{"formula": "ScAlTe3", "sg": "Cmc21", "xc": "r²SCAN", "enthalpy of formation [eV atom⁻¹]": -1.0}
{"formula": "TiHf6N8", "sg": "Fm-3m, no. 225", "xc": "r²SCAN", "bulk modulus K [GPa]": 261}
{"formula": "Ir2La", "sg": "Fd-3m, no. 227", "observed": "volume = 18.92 Å³/atom (diffraction)", "xc": "revTPSS", "atomic volume [Å³ per atom]": 19}
{"formula": "RbThIr3Ge3", "sg": "P4/nmm", "xc": "r2SCAN+rVV10", "bulk modulus K [GPa]": 35}